compound, space group, system, theory, remark, theoretical band-gap energy [eV], observed
lithium molybdenum selenide, "C2/m, No. 12", -, HSE06, -, 0.36, -
tetragonal BiOI, P4/nmm, -, r²SCAN+rVV10, -, 1.90, band gap 1.77 eV
KPdMoF6, "P4/nmm, No. 129", -, r²SCAN+U, -, 1.34, -
alpha-GaO(OH), Pnma, -, HSE06, -, 5.57, "GaO(OH) (α, Pnma): optical gap 5.27 eV (direct allowed transition, sol-gel dip-coated film on quartz, UV-VIS absorption)"
LiSr2Nb3O10, "I-4m2, No. 119", -, HSE06, -, 2.89, -
IrTeI, P-3, -, HSE06, -, 1.12, -
NaTl2LuF6, Fm-3m, -, DD-RSH-CAM with spin-orbit coupling, -, 7.48, -
Tl4TeO5, P-1, -, r²SCAN+rVV10, -, 1.45, -
technetium tribromide, "Pmmn, No. 59", -, r²SCAN+rVV10, -, 0.46, -
ZnMoTeO6, P21212, -, HSE06, -, 4.13, -
potassium pentafluoroaluminate, "P4/mmm, No. 123", -, HSE06, -, 8.67, -
Mn2ZnAl, Fm-3m, -, r2SCAN, -, 0.00, -
Na3GdO3, "Pm-3m, No. 221", -, HSE06, -, 2.66, -
Tl2Hg3Se3S, "P-1, No. 2", -, HSE06+D3, -, 1.71, -
O'3-sodium nickel oxide, "C2/m, No. 12", -, PBE, -, 0.14, -
TlOCN, "Ima2, No. 46", -, HSE06, -, 3.41, -
RbBiSe2, "R-3m, No. 166", -, DD-RSH-CAM with spin-orbit coupling, -, 1.38, -
NaBiTe2, "R-3m, No. 166", -, HSE06, -, 1.62, -
Tl3ErBr6, "C2, No. 5", -, HSE06, 4f levels left out, 3.75, -
iron oxyhydroxide, "P6_3/mmc, No. 194", -, r²SCAN+rVV10, -, 1.34, -
CsAlGeSi4, Ama2, -, r2SCAN, -, 0.00, -
lithium barium fluoride, "Pm-3m, No. 221", start: r²SCAN, GW (G0W0@r²SCAN), -, 10.88, "optical gap 10.08 eV (single crystal, VUV absorption edge)"
barium hexafluorogermanate, "R-3m, No. 166", -, r2SCAN, -, 7.07, -
Rb2Be3(CN2)4, "C222, No. 21", -, HSE06, -, 4.75, -
Na2MnGeS4, "I-4, No. 82", -, HSE06, -, 3.25, -
KAg2AsO4, "I-42m, No. 121", -, HSE06, -, 1.80, -
TlCrS2, "R-3m, No. 166", -, HSE06, -, 0.26, -
K2SiN2, "Ibam, No. 72", -, HSE06, -, 3.22, -
Ra2CrTaO6, "Fm-3m, No. 225", -, HSE06, -, 4.10, -
NaLi6NbO6, R-3m, -, r2SCAN, -, 4.20, -
chalcopyrite silver gallium selenide, -, -, HSE06, -, 1.44, band gap 1.7 eV (optical absorption edge)
Si3O6N2, "Fmm2, No. 42", -, GW (G0W0@r²SCAN), -, 10.23, -